Volume: theory against experiment

C3HF6KO4S2 (C2/c). Calculations give 13.02 Å³/atom with r2SCAN+rVV10. In the lab it is 14.00 Å³/atom (294 K, diffraction).

Sr2PbO4 (Pbam). Calculations give 15.68 Å³/atom with r²SCAN, 15.55 Å³/atom with HSE and 15.47 Å³/atom with GGA-PBEsol. In the lab it is 15.47 Å³/atom (diffraction).

H4B2O4 (P21/c). Calculations give 7.9 Å³/atom with LDA, 9.57 Å³/atom with GGA-PBEsol and 11 Å³/atom with PBE0. In the lab it is 8.98 Å³/atom (273 K, diffraction).

K4ZnP2 (R-3m). Calculations give 33.3 Å³/atom with GGA-PBEsol, 31.48 Å³/atom with LDA and 34.92 Å³/atom with GGA-PBE. Measurements give 34.53 Å³/atom (diffraction).

BaNiN (Pnma). Calculations give 19.85 Å³/atom with r²SCAN. Experiment gives 19.89 Å³/atom (diffraction).

TlSbF4 (P21/c). Calculations give 17.77 Å³/atom with r²SCAN. In the lab it is 18.04 Å³/atom (diffraction).

C2H6N4O (P21/c). Calculations give 8.64 Å³/atom with r2SCAN+rVV10. In the lab it is 9.18 Å³/atom (diffraction).

C2H6O2N4 (P21/c). Calculations give 8.301 Å³/atom with rVV10, 8.138 Å³/atom with r2SCAN+D3(BJ) and 7.8 Å³/atom with r2SCAN+rVV10. Measurements give 8.57 Å³/atom (296 K, diffraction), 8.43 Å³/atom (296 K, diffraction), 8.79 Å³/atom (293 K, diffraction) and 8.54 Å³/atom (296 K, diffraction).

La10Ga5Br4 (I4/mcm). Calculations give 28.54 Å³/atom with r2SCAN+rVV10. Measurements give 28.77 Å³/atom (diffraction).

CoNbTe2 (Cmce). Calculations give 23.87 Å³/atom with r²SCAN, 22.7 Å³/atom with r2SCAN+rVV10 and 24.02 Å³/atom with GGA-PBE. Experiment gives 22.05 Å³/atom (diffraction).

C8H6O4S2W (P-1). Calculations give 13.18 Å³/atom with r2SCAN+D3(BJ), 13.67 Å³/atom with HSE06+D3 and 13.15 Å³/atom with rVV10. Experiment gives 13.60 Å³/atom (100 K, diffraction).

LiFeSi2O6 clinopyroxene (P21/c). Calculations give 10.4 Å³/atom with r2SCAN+U. Experiment gives 10.32 Å³/atom (100 K, diffraction) and 10.35 Å³/atom (200 K, diffraction).

CsLiSO3·2H2O (Cm). Calculations give 12.32 Å³/atom with r2SCAN+rVV10, 12.68 Å³/atom with r²SCAN and 13.27 Å³/atom with GGA-PBE. Measurements give 12.84 Å³/atom (diffraction).

Ho2HgO4 (C2/m). Calculations give 14.52 Å³/atom with r²SCAN. Measurements give 14.80 Å³/atom (diffraction).

Yb5Si4 (Pnma). Calculations give 23.25 Å³/atom with r²SCAN. Measurements give 22.97 Å³/atom (293 K, diffraction).

cubic CsMgPO4·6H2O. Calculations give 10.06 Å³/atom with r²SCAN. In the lab it is 10.09 Å³/atom (295 K, diffraction).